Calculations on trigonal ordered HfS₀.₅SeTe₀.₅ (P3m1) (P3m1 atomic arrangement with 30% mixed pairs) with SCAN (remark: doubtful: it includes the strain energy of another functional's geometry) yield an energy difference ΔE with respect to the P3m1 arrangement having 20% dissimilar-atom pairs of -4.639 meV atom⁻¹.
Calculations on InLiSe (P4/mmm) with MACE-MPA-0 (machine-learned potential) (remark: without LO-TO splitting) yield a highest optical phonon frequency at Γ of 282 cm⁻¹.
Calculations on tetragonal ordered Ta₀.₅Nb₀.₅Te₄ (P422) with DFT (LDA) yield an E_f of -0.25 eV/atom.
Calculations on tetragonal ordered Hf₀.₅Zr₀.₅O₂ (P4̄m2) (ε_biax = -0.75% in the (001) plane) with HSE06@PBE yield a calculated VBM–CBM gap of 6.34 eV.
Calculations on InGaScAlO6 (Cm) (-1.2% biaxial strain in the (001) plane) with DFT-PBEsol yield a mh* (harmonic average over directions) of 2.625 m_e, a strain energy of 3.500 meV atom⁻¹ and a half-trace of the in-plane stress tensor (compression negative) of -3.695 GPa.
Calculations on monoclinic Sb₂STe₂ (Cm) (under 1.5 GPa pressure) with rev-vdW-DF2 (remark: doubtful: the gap is so narrow that the bands may be crossed or inverted) yield a calculated VBM–CBM gap of 0.05 eV.
Calculations on monoclinic HfO₂ (ε_biax = +1% in the (001) plane) with DFT-PBE yield a lattice parameter a of 5.192 Å, a lattice constant b of 5.242 Å, a lattice parameter c of 5.285 Å, a ρ_calc of 9.873 g/cm3, an avg. NN distance rNN of 2.095 Å and a min. Hf–1NN distance of 2.062 Å. When HfO2 (P21/c) is measured, a = 5.116, b = 5.172, c = 5.295 Å (on the paper's own axes). When unstrained HfO2 (monoclinic, P21/c) is measured, the density is 10.3 g/cm³ (powder).
Calculations on trigonal Zn₃SSe₂ (P3̄m1) with DFT-PBEsol yield an atomic volume of 17.5 Å3/atom.
Calculations on tetragonal Al₃Sb₂As (I4̄m2) with DFT (LDA) yield a calculated VBM–CBM gap of 0.93 eV.
With DFT (LDA), we obtain for Sc2GaAlN4 (Cm) a CBM effective mass of 0.40 m_e.
Calculations on tetragonal Bi₂O₂Se (I4/mmm) with r²SCAN+D4 yield a calculated VBM–CBM gap of 0.85 eV.
Calculations on orthorhombic Co₂NiSi₆ (Immm) with DFT-PBEsol yield an atomic volume of 12.6 Å3/atom.
Calculations on L12 LaPd₃ with DFT-PBE yield a bulk modulus B0 of 108 GPa.
With DFT-PBEsol, we obtain for trigonal Ag₂InScO₄ (P3̄m1) (ε_biax = +1% in the (0001) plane) a lattice parameter a of 3.263 Å, a lattice parameter c of 12.37 Å, a ρ_calc of 6.401 g/cm3, an avg. NN distance rNN of 2.079 Å, a min. Ag–1NN distance of 2.051 Å and a longest Ag–X distance (X = first-shell neighbor) of 2.067 Å.
Calculations on wurtzite GaN (-1% [112̄0] uniaxial strain) with GLLB-SC yield a calculated VBM–CBM gap of 2.87 eV. When unstrained GaN (hexagonal, P63mc) is measured, the band gap is 3.45 eV.
Calculations on rhombohedral TiNb₄C₂N₃ (R3̄m) (under 2.5 GPa pressure) with PW91 (remark: doubtful) yield a density of states N(E) averaged over approximately EF ± 0.2 eV of 0.397 states/eV per atom.
Calculations on orthorhombic ordered AlP₀.₅As₀.₅ (Pmn2₁) with DFT-PBEsol yield a VRH shear modulus G of 42.56 GPa, a modulus of elasticity (Hill average) of 108.3 GPa, a Voigt-Reuss-Hill Poisson ratio ν_VRH of 0.273, a Vickers hardness predicted by an empirical model of 6.426 GPa and a polycrystalline longitudinal elastic wave velocity vl of 6.663 km/s.
Calculations on CO₂-V with MACE-MPA-0+D3(BJ) (machine-learned potential) yield an atomic volume of 7.9 Å3/atom. When CO2 (Pa-3) is measured, the volume is 14.82 Å³/atom (150 K, diffraction).
Calculations on hexagonal CdIn₂GeO₆ (P6̄m2) (at the lattice parameters of CdIn₂SiO₆) with PBE+D3(BJ) yield an avg. NN distance rNN of 1.993 Å and an average Ge-site bond length (2 nearest neighbors) of 1.790 Å.
With PBE0@PBE, we obtain for a 2D form of Hf₃S₄Se₂ a calculated VBM–CBM gap of 2.44 eV.
Calculations on tetragonal RbNaHI (P4mm) (+2% [001] uniaxial strain, lateral dimensions fixed) with DFT-PBE yield a strain energy of 0.927 meV atom⁻¹ and a uniaxial stress (tension positive) of 0.439 GPa.
Calculations on orthorhombic ordered Cs₀.₇₅Rb₀.₂₅Cl (Cmmm) (-1% [010] uniaxial strain) with DFT-PBE yield a strain energy of 0.615 meV atom⁻¹ and a uniaxial stress (tension positive) of -0.334 GPa.
With AM05, we obtain for monoclinic Ta₄Co₇Cu (C2/m) (ε_biax = +0.5% in the (100) plane) a density of states N(E) averaged over approximately EF ± 0.4 eV of 1.337 states/eV per atom, a strain energy of 1.053 meV atom⁻¹ and a half-trace of the in-plane stress tensor (compression negative) of 2.611 GPa.
With DFT-PBE, we obtain for tetragonal W₂CoCu (P4/mmm) a density of states N(E) averaged over approximately EF ± 0.2 eV of 0.956 states/eV per atom and a ⟨vF⟩ of 3.821 10⁵ m/s.